Calculated properties

## La2PtGa in P21/m, #11, neutral Ga vacancy defect (Vac_Ga), 32-atom cell, from the pure elements
DFT-PBEsol results
defect formation enthalpy ΔHf: 1.31 eV

## beta1-K2UF6, K-site Ca (Ca_K), 25% Ca
AM05+U results
M_tot per cell: 5 μ_B
largest local magnetic moment (spin contribution): 2.502 μ_B

## Al3PAsSb in C2221, #20, (110) surface, 11.0 Å film
DFT-r2SCAN results
electron affinity χ: 4.08 eV

## Rb4MnBr6 in R-3c, #167
r2SCAN+rVV10 results
calculated width of the largest electronic gap close to EF: 3.474 eV
calculated gap between the highest occupied and lowest unoccupied levels: 3.474 eV

## LaFeSi2 in Cmcm, (001) surface, 8.0 Å film
HSE12s results
electronic density of states near the Fermi level (within about 0.2 eV): 0.373 states/eV per atom
degree of spin polarisation around EF: -0.30 %
largest local magnetic moment (spin contribution): 3.016 μ_B

## Ta2Mn3Si in P63/mmc, #194
DFT-PBEsol results
elastic modulus C13: 151.3 GPa
elastic modulus C33: 470.3 GPa
elastic modulus C44: 115.8 GPa
largest local magnetic moment (spin contribution): 1.021 μ_B
Poisson's ratio (Hill): 0.292
polycrystalline P-wave velocity: 5.951 km s⁻¹

## Mg6Sn2O in P-3m1
DFT-r2SCAN results
B0: 60 GPa

## Ge5Si3C6 in Cm, #8, Si-site Al (Al_Si) (site 3 of 3), 1 in 9
DFT (LDA) results
remark: doubtful: it includes the strain energy of another functional's geometry
substitution energy E_sub: 0.29 eV

## SrY3Zn4 in P4/mmm, #123, Sr-site Zr (Zr_Sr), 1 in 4
WC results
electronic density of states near the Fermi level (within about 0.4 eV): 0.829 states/eV per atom

## Sn4BiTe5 in R-3m, neutral Te vacancy (site 1 of 3), 30-atom cell
DFT-HSE06 results
electronic density of states near the Fermi level (within about 0.4 eV): 0.221 states/eV per atom

## RuPtNi2Al4 in P4mm, neutral Pt vacancy, 32-atom cell
DFT-r2SCAN results
average outward relaxation of the first-neighbor shell around the defect: -0.038 angstrom
largest atomic shift in the host crystal: 0.099 angstrom

## Cu3Au-type Ni3Sn
DFT-r2SCAN results
volume per atom: 12.6 A^3/atom
experiment: volume = 13.03 Å³/atom (diffraction)

## ScPd2In2 in P-3m1, #164, (0001) surface, 5.5 Å film
PBEsol+DMFT results
largest paramagnetic-state d-shell local moment at long times: 0.000 μ_B
largest instantaneous d-shell magnetic moment: 0.701 μ_B
ratio of the quasiparticle effective mass to the band mass: 1.003

## Ag4Ga4Se7S in P1
DFT-r2SCAN results
direction-averaged hole mass mh (harmonic mean): 0.310 m0
excess enthalpy over a mechanical mixture of Pna21 AgGaS2 and Pna21 AgGaSe2: 1.180 meV atom⁻¹

## Pd2ZnIn in Fm-3m, #225, (110) surface, 8.9 Å film
DFT (LDA) results
surface energy γ: 1.25 J m⁻²

## Zr4MoIn3 in P4/mmm, #123, neutral In vacancy defect (Vac_In) (13-fold site), 32-atom cell
DFT-r2SCAN results
average outward relaxation of the first-neighbor shell around the defect: -0.045 angstrom
largest atomic shift in the host crystal: 0.177 angstrom

## Pt2CuIn in I4/mmm, (100) surface, 6.0 Å film
r2SCAN+SOC results
electronic density of states near the Fermi level (within about 0.2 eV): 0.376 states/eV per atom

## In2GaAl3N6 in Pm, #6, neutral In vacancy defect (Vac_In) (site 2 of 2), 24-atom cell, from the pure elements
DFT-r2SCAN results
defect formation enthalpy ΔHf: 5.79 eV

## SiAs2, neutral Si vacancy defect (Vac_Si) (site 2 of 2) in a sheet, 48-atom cell
DFT-HSE06 results
remark: doubtful
calculated width of the largest electronic gap close to EF: 0.935 eV
calculated gap between the highest occupied and lowest unoccupied levels: 0.935 eV

## Cd2BiSbO6 in R3, #146
DFT (LDA) results
elastic Debye temperature θD: 311.4 K

## HgTlCl in P4/nmm, #129, (100) surface, 8.7 Å film
DFT-r2SCAN results
calculated VBM–CBM gap: 1.87 eV

## V7Al in R-3m, #166, Al-site Ge (Ge_Al), 1 in 4
DFT-PBEsol results
substitution energy E_sub: -0.52 eV

## Ga2Al3As5 in Cm
DFT-HSE06 results
calculated lowest direct bandgap: 2.167 eV

## PtSTe in Pm, #6, S-site Cl (Cl_S) (site 3 of 4), 1 in 16
HSE06+D3(BJ) results
remark: doubtful: it relaxed to a cell whose proportions differ from the given one's by over 8%
substitution energy E_sub: 0.46 eV

## LaYAl2 in P4/mmm, #123, Al-site Cd (Cd_Al), 1 in 16
DFT-r2SCAN results
substitution energy E_sub: 0.03 eV

## AlAs, (110) surface, 16.1 Å film
TPSS results
electron affinity χ: 4.34 eV
experiment: AlAs (zincblende, F-43m): electron affinity = 3.5 eV (298 K)

## TiMnCoGe in F-43m, #216, (110) surface, 4.1 Å film
DFT-PBEsol results
surface energy γ: 2.19 J m⁻²

## RbO3 in P21/c, #14
OFR2 results
electronic density of states near the Fermi level (within about 0.4 eV): 0.633 states/eV per atom

## Y3AsSb2 in Fmmm, #69
DFT-HSE06 results
B0: 68 GPa

## Lu2S3O in Cm, #8
DFT-HSE06 results
mass per unit volume: 6.395 g/cc
average nearest-neighbour interatomic distance: 2.244 angstrom
mean shortest distance from O to any other atom: 1.671 angstrom
mean shortest distance from S to any other atom: 2.297 angstrom

## Cs4RbCuSb2 in R-3m, #166
SevenNet-0 (machine-learned potential) results
elastic modulus C44: 6.76 GPa
highest zone-center phonon frequency of the computed cell: 216.8 1/cm
excess enthalpy over a mechanical mixture of R-3m Cs5CuSb2 and R-3m Rb5CuSb2: 5.318 meV atom⁻¹
Poisson's ratio (Hill): 0.283
polycrystalline P-wave velocity: 2.347 km s⁻¹
speed of sound (shear waves, polycrystal): 1.291 km s⁻¹

## YMnPt6 in P4/mmm, #123, Pt-site Ag (Ag_Pt) (next to 4 Mn and 8 Pt), 1 in 24
DFT-r2SCAN results
a: 4.018 angstrom
cell length c: 8.019 angstrom
⟨dNN⟩ (dopant site, 12-fold coordination): 2.805 angstrom
relative change in volume per atom: 0.439 %